First-principles data

V6PtIn (Pm-3) / MS-PBEl / formation energy -0.21 eV atom⁻¹
Ga4SnSb2Se (I-42m) / DFT-HSE06 / formation energy -0.26 eV atom⁻¹
Ti2Ru3P2 (R3m) / DFT-PBEsol / formation energy -0.76 eV atom⁻¹
ZrAg5 (P-62m) / DFT-HSE06 / formation energy 0.03 eV atom⁻¹
Mg2BeHgZn2S6 (C2) / DFT-PBEsol / formation energy -0.94 eV atom⁻¹
Sr2Ca2Pb2P2BiSb (Cm) / rMS-RPBEl / formation energy -0.67 eV atom⁻¹
NaRbBi2O4 (C2) / DFT-PBEsol / formation energy -1.35 eV atom⁻¹
TiPtAuLi (I-4m2) / WC (remark: doubtful: it includes the strain energy of another functional's geometry) / formation energy -0.62 eV atom⁻¹
SiRu2O6 (P-31m) / DFT-HSE06 (remark: doubtful) / formation energy -1.40 eV atom⁻¹
half-Heusler ErPtSb / DFT-PBEsol / formation energy -1.13 eV atom⁻¹
Li4SrSb2 (R-3m) / DFT-HSE06 / formation energy -0.89 eV atom⁻¹
Y3LuSb2Te2 (Cm) / PET-OMAD-S (machine-learned potential) / formation energy -1.25 eV atom⁻¹
MoSi2C3 (P3m1) / PET-OMat-S (machine-learned potential) / formation energy 0.10 eV atom⁻¹
K3Bi3Te2SSe3 (Cm) / DFT-r2SCAN / formation energy -0.84 eV atom⁻¹
ZrTiV10 (C2/m) / MACE-MPA-0 (machine-learned potential) / formation energy 0.10 eV atom⁻¹
GaAl4Sb5 (I-4m2) / DFT (LDA) / formation energy -0.13 eV atom⁻¹
Cu2GaAlS4 (I-4) / DFT-HSE06 / formation energy -0.86 eV atom⁻¹
GaAl4N5 (Imm2) / r²SCAN+D3(BJ)-ATM / formation energy -1.45 eV atom⁻¹
Bi2S3 (C2/m) / DFT (LDA) / formation energy -0.39 eV atom⁻¹; vs experiment: Bi2S3 (Pnma): formation enthalpy = -143.1 kJ/mol (298 K, tabulated standard enthalpy of formation)
B3PSb2 (P3m1) / OFR2 / formation energy 0.18 eV atom⁻¹
Cs2SrMnBr6 (Fm-3m) / r²SCAN+rVV10 / formation energy -2.13 eV atom⁻¹
InBiTe2 (R-3m) / DFT-PBEsol / formation energy -0.24 eV atom⁻¹
AsSb3Se3Te3 (Pm) / DFT (LDA) (remark: doubtful: it includes the strain energy of another functional's geometry) / formation energy -0.12 eV atom⁻¹
Ba4PBr5 (Immm) / PET-OMat-S (machine-learned potential) / formation energy -2.06 eV atom⁻¹
NbTa2Mo5 (I4/mmm) / r²SCAN+SOC / formation energy -0.15 eV atom⁻¹
Al5Si (Cmmm) / DFT-HSE06 (remark: doubtful: it includes the strain energy of another functional's geometry) / formation energy 0.10 eV atom⁻¹
TiMoNiAu (P4mm) / r²SCAN-L / formation energy -0.11 eV atom⁻¹
Ta3C2 (P-3m1) / DFT (LDA) / formation energy -0.61 eV atom⁻¹
BaCa2Bi2 (P-3m1) / DFT-HSE06 / formation energy -1.08 eV atom⁻¹
MgMoO4 (P21/c) / DFT-PBEsol / formation energy -2.29 eV atom⁻¹; vs experiment: MgMoO4 (C2/m): formation enthalpy = -329.9 kcal/mol (298 K)
Sc3C (P63/mcm) / DFT-PBEsol / formation energy -0.25 eV atom⁻¹
NaSnCl3 (R3c) / vdW-DF / formation energy -1.67 eV atom⁻¹